First-principles data

monoclinic GeSO<sub>3</sub> (No. 11) / LDA / average electron effective mass: 0.78 m₀
VWSb2 (P-3m1) / GGA-PBE / heat of formation: 0.33 eV atom⁻¹
tetragonal HgCdSeTe (No. 123) / GGA-PBEsol (remark: doubtful) / ⟨v<sub>F</sub>⟩: 7.103 10⁵ m/s
orthorhombic BaCu<sub>2</sub>SnSe<sub>4</sub> (No. 40) / HSEsol / calculated lowest direct bandgap: 1.363 eV [measured: band gap = 1.72 eV (orthorhombic)]
tetragonal Mn<sub>6</sub>Hg<sub>2</sub>CN (No. 123) / GGA-PBE / calculated band gap: 0.00 eV
CaPt5 (P6/mmm), -1% biaxial strain in the (11-20) plane / GGA-PBEsol / ε<sub>zz</sub> (z normal to the (11-20) plane): 0.970 %
PbMnI₄ (R-3m) / PBE+D3(BJ) / magnetic moment: 0.83 μ_B/atom
HgSb₂SnTe₅ (P3m1, no. 156), lattice parameters set to HgGeSb₂Te₅ values / HSE / calculated band gap: 0.00 eV
tetragonal Ag<sub>3</sub>Na<sub>5</sub>O<sub>4</sub> (No. 139) / optB88-vdW / heat of formation: -1.09 eV atom⁻¹
trigonal Cu<sub>2</sub>GaAlO<sub>4</sub> (No. 164) / LDA / average electron effective mass: 0.55 m₀
tetragonal Zr<sub>3</sub>Ga<sub>2</sub> (No. 127) / GGA-PBE / DOS within ~0.2 eV of E<sub>F</sub>: 1.127 states/eV per atom
rhombohedral TiSi<sub>3</sub>O<sub>8</sub> (No. 160), -1.5% [1-100] uniaxial strain / GGA-PBEsol / unit-cell edge length a: 5.329 Å / lattice parameter c: 27.04 Å / ρ: 1.928 g cm⁻³ / average nearest-neighbor distance: 1.628 Å / shortest Ti–X distance (X in the first shell): 1.764 Å / distance from titanium to the furthest atom in its first coordination sphere: 1.814 Å
LiHS (Pmc21), -2% uniaxial strain along [010] / GGA-PBEsol / average volume per atom: 15.0 Å^3/atom [measured: unstrained LiHS (Pmc21): volume = 15.81 Å³/atom (diffraction)]
Sn3TeSe5 (P31m) / GGA-PBEsol / average volume per atom: 26.8 Å^3/atom
trigonal InAlN<sub>2</sub> (No. 156), +0.75% biaxial strain parallel to (0001) / SevenNet-0 (machine-learned potential) / average volume per atom: 13.4 Å^3/atom
monoclinic CuCdZn<sub>2</sub>O<sub>4</sub> (No. 6) / optB88-vdW / DOS within ~0.2 eV of E<sub>F</sub>: 0.227 states/eV per atom / electron spin polarization in an energy window around E<sub>F</sub>: -91.07 % / largest on-site spin moment: 0.556 Bohr magnetons
orthorhombic BaBiO<sub>2</sub>Cl (No. 63), using the PbBiO<sub>2</sub>Cl cell parameters / LDA (remark: without LO-TO splitting) / top zone-centre optical mode: 590 cm-1
Sr₂TiReO₆ (Fm-3m) / r²SCAN / magnetic moment: 0.21 μ_B/atom
ZnSnS<sub>2</sub>, isolated sheet / HSE / calculated lowest direct bandgap: 2.802 eV
monoclinic WMoSe<sub>4</sub> (No. 9) / PET-OMat-S (machine-learned potential) (remark: doubtful: it includes the strain energy of another functional's geometry) / heat of formation: -0.60 eV atom⁻¹
rhombohedral PbHgTe<sub>2</sub> (No. 166), at a pressure of 3 GPa / WC / DOS within ~0.2 eV of E<sub>F</sub>: 0.345 states/eV per atom / ⟨v<sub>F</sub>⟩: 7.167 10⁵ m/s
monoclinic NaLiTi<sub>2</sub>O<sub>4</sub> (No. 12) / LDA / DOS within ~0.2 eV of E<sub>F</sub>: 0.440 states/eV per atom
half-Heusler MnPdSb / optB86b-vdW / magnetic moment: 1.35 μ_B/atom [measured: saturation moment per atom = 1.32 μB (C1b)]
NbSeF2 (P4/mmm) / GGA-PBE / calculated band gap: 0.00 eV
Si5CGe4 (R3m), +2% uniaxial strain along [1-100] / GGA-PBEsol / DOS within ~0.2 eV of E<sub>F</sub>: 0.078 states/eV per atom / energy relative to the unstrained structure: 2.805 meV per atom / stress along the uniaxial loading direction (positive for tension): 2.295 GPa
Pd3Zn (R-3m) / PET-OMat-S (machine-learned potential) / average volume per atom: 15.0 Å^3/atom
trigonal GaAlSb<sub>2</sub> (No. 156) / GGA-PBEsol (remark: without LO-TO splitting) / top zone-centre optical mode: 325 cm-1
TaZrTiS<sub>6</sub>, isolated sheet / GGA-PBE / DOS within ~0.2 eV of E<sub>F</sub>: 0.450 states/eV per atom
CoNi3GeSi3 (Pm), +4.5% shear strain between [100] and [010] / GGA-PBEsol / DOS within ~0.2 eV of E<sub>F</sub>: 0.279 states/eV per atom / energy relative to the unstrained structure: 10.88 meV per atom / shear component of the stress tensor: 6.414 GPa
HfMoSe₄ (P2/m) / PET-OMAD-S (machine-learned potential) (remark: doubtful: it includes the strain energy of another functional's geometry) / heat of formation: -0.84 eV atom⁻¹
WTeO6 (P4mm) / r²SCAN / average volume per atom: 13.5 Å^3/atom
monoclinic Ge<sub>5</sub>SiN<sub>8</sub> (No. 6), at a pressure of 20 GPa / GGA-PBE / unit-cell edge length a: 7.788 Å / lattice constant b: 3.004 Å / lattice parameter c: 7.832 Å / ρ: 5.311 g cm⁻³ / average nearest-neighbor distance: 1.783 Å / shortest Ge–X distance (X in the first shell): 1.801 Å